Calculated properties

Within PBE, B2 CoGa (space group #221) is found to have an atomic volume of 12 Å3/atom. As measured, it has a volume of 11.92 Å³/atom (diffraction). Within EAM (force field), orthorhombic FeCoNi₂ (space group #51) ((001)-plane biaxial strain: -0.8%) is found to have an atomic volume of 11 Å3/atom. Within MACE-MPA-0 (machine-learned potential), trigonal ordered ZnS₀.₅Se₀.₅ (space group #156) ((0001)-plane biaxial strain: -1.5%) is found to have an atomic volume of 22 Å3/atom. cubic KAlHf₂O₆ (space group #225) was studied in PBE, where its atomic volume equals 14 Å3/atom. SnSi2Ge3 (space group Cm) (Cm order) was studied in PBE, where its atomic volume equals 24 Å3/atom. hexagonal HfN (space group #187) was studied in PBE, where its atomic volume equals 12 Å3/atom. Experiment gives HfN (Fm-3m) a volume of 11.53 Å³/atom (diffraction). Within PBEsol, tetragonal PtCuAl (space group #107) (at 9 GPa) is found to have an atomic volume of 13 Å3/atom. Within rev-vdW-DF2, rhombohedral InPbS (space group #166) (at 2 GPa) is found to have an atomic volume of 28 Å3/atom.